[DFT (PBEsol)] RuCuP (F-43m), on the lattice of RuPtP: C44 = 56.31 GPa, Poisson's ratio (Voigt–Reuss–Hill average) = 0.338, longitudinal wave velocity of the polycrystalline aggregate = 5.368 km s⁻¹, polycrystalline transverse sound velocity = 2.655 km s⁻¹, Debye temperature (elastic) = 365.6 K
[HSE06 hybrid DFT] D0a Ni₃Mo, ε_biax = +2.4% in the (010) plane: V/N = 11.8 Å3/atom [experiment: unstrained Ni3Mo (Pmmn): volume 11.90 Å³/atom (diffraction)]
[AM05] La2Rh4FeBi3 (P-4m2) (remark: not the ground state): V/N = 21.4 Å3/atom
[r2SCAN meta-GGA] RbYS2 (R-3m): a = 4.066 Å, cell parameter along the c axis = 22.96 Å, theoretical density = 3.614 g/cc, average nearest-neighbor distance ⟨d_NN⟩ = 2.910 Å, smallest first-neighbour distance of yttrium = 2.772 Å, longest Y bond length in the first coordination shell = 2.772 Å [experiment: a = 4.044 Å (X-ray diffraction)]
[r2SCAN meta-GGA] Au6PbBi (Pmm2): lowest optical-branch frequency at the BZ center (negative for an imaginary mode) = 25.03 cm-1
[DFT (PBEsol)] MgCa₃Te₄O₁₆ (C2, monoclinic): formation energy = -1.82 eV/atom
[DFT-LDA] Ag2ZnSi2 (C2/m): formation energy = 0.22 eV/atom
[OFR2] LuKO₂ (P6₃/mmc, hexagonal): computed E_gap = 3.75 eV